Calculated properties

Formula & Space group & Functional & Bulk modulus B [GPa] & experimental value \\
\hline
W$_{3}$Ti & No. 223 & PET-OMAD-S (machine-learned potential) & 250 & - \\
ScVO$_{4}$ (scandium orthovanadate) & No. 63 & PET-OMAD-S+D3(BJ) (machine-learned potential) & 89 & ScVO4 (zircon, I41/amd): bulk modulus = 178 GPa (300 K, high-pressure powder XRD) \\
In$_{5}$As$_{3}$Sb$_{2}$ & No. 44 & GGA-PBEsol & 50 & - \\
In$_{3}$AlPNSb$_{2}$ & No. 6 & MACE-MPA-0 (machine-learned potential) & 57 & - \\
Zn3TaVO8 & Cmc21 & GGA-PBEsol & 118 & - \\
CdPb$_{4}$S$_{5}$ & No. 71 & DFT-LDA & 68 & - \\
Cd$_{2}$YSbO$_{6}$ & No. 146 & MACE-MPA-0 (machine-learned potential) & 139 & - \\
YVB$_{4}$ & No. 191 & PET-OMAD-S (machine-learned potential) & 204 & - \\
Mo$_{3}$Ru$_{2}$Cu & No. 123 & GGA-PBEsol & 266 & - \\
Sn$_{2}$CGe & No. 160 & PET-OMAD-S (machine-learned potential) & 74 & - \\
La$_{2}$TeS & No. 166 & GGA-PBEsol & 73 & - \\
Ti$_{4}$GaIn & No. 187 & PET-MAD-S 1.6 (machine-learned potential) & 110 & - \\
Ga$_{2}$TaNbO$_{8}$ & No. 3 & GGA-PBEsol & 208 & - \\
Pb$_{2}$CrSbO$_{6}$ & No. 12 & GGA-PBEsol & 167 & - \\
Cu$_{3}$In$_{2}$RhO$_{6}$ & No. 12 & GGA-PBEsol & 148 & - \\
Co2CuAl & Fm-3m & GGA-PBEsol & 199 & - \\